Calculated properties

r2SCAN+rVV10 predicts that Ba$_2$AsCl (No. 141) has a volume of 35.8 Å³/atom.
HSE06 gives ilmenite-type calcium tin oxide a volume of 13.3 Å³/atom. Experiment gives it a volume of 13.29 Å³/atom (diffraction).
PBE gives MgSnTeO6 (P312) a volume of 11.5 Å³/atom.
r²SCAN gives Sc$_2$(CN$_2$)$_3$ (scandium carbodiimide) (No. 155) a volume of 13.6 Å³/atom.